| Compound | Space group | Case | Theory | Theoretical smallest direct gap [eV] | experiment |
|---|---|---|---|---|---|
| wurtzite GaP | - | +1.5% biaxial strain parallel to (10-10) | HSE06 hybrid DFT | 2.143 | GaP (P63mc): band gap 2.19 eV (nanostructure, film, 10 K, photoluminescence excitation) |
| ordered Cd0.2Hg0.4Zn0.4Se | R3m | +3.6% (0001) biaxial strain, out-of-plane dimension fixed | HSE06 hybrid DFT | 0.680 | - |